First-principles data

[PET-OMat-S (machine-learned potential)] ordered Ge0.25Si0.75 (P2_1/m): mean atomic volume = 21.1 Å^3/atom
[DFT-r2SCAN] rock-salt barium sulfide: mean atomic volume = 33.1 Å^3/atom; vs measured: volume = 32.58 Å³/atom (diffraction)
[GFN1-xTB (tight binding)] hcp Pd (P63/mmc): mean atomic volume = 15.9 Å^3/atom; vs measured: Pd (Fm-3m): volume = 14.75 Å³/atom (diffraction)
[DFT-PBEsol] Sn4S5Se3 (Cm): mean atomic volume = 24.4 Å^3/atom